Simulation summary

cubic Pt₃Al by optB88-vdW => density of states N(E) averaged over approximately EF ± 0.4 eV 0.628 states/eV per atom
SiP (space group P3̄m1), In dopant on a Si site, 1 out of 18 by HSE06+D3(BJ) => calculated largest energy gap near the Fermi level 0.375 eV, calculated occupied-unoccupied gap 0.000 eV; vs experiment: undoped SiP (Cmc21): band gap = 1.71 eV
NiAu4Sn10 (space group R-3m), (0001) surface, 19.9 Å film by SOGGA => vacuum work function 4.00 eV
NbMo₂Pt intermetallic (space group Ama2), (1 1 0) slab, 8.2 Å thin film by r²SCAN => density of states N(E) averaged over approximately EF ± 0.2 eV 0.893 states/eV per atom
ThPt₂ intermetallic (space group I4/mmm) by r²SCAN => unit-cell edge length a 4.180 Å, lattice parameter c 14.48 Å, mass per unit volume 16.34 g cm⁻³, mean nearest-neighbor separation 2.905 Å, minimum interatomic distance 2.872 Å; vs experiment: a = 4.157, c = 14.368 Å
Nb14ZnSn (space group P4/mmm), Zr substituting for Nb (site 1 of 5), 1 in 28 by N12 => density of states N(E) averaged over approximately EF ± 0.4 eV 1.114 states/eV per atom
K₄Ag₃AuC₈ (potassium silver gold carbide) (space group Fmmm) by HSE => effective mass of electrons 0.46 m_e
ZrSe₃ (zirconium selenide) (space group P2₁/m) by PET-MAD-S 1.6 (machine-learned potential) (remark: doubtful: it includes the strain energy of another functional's geometry) => E_form -1.24 eV/atom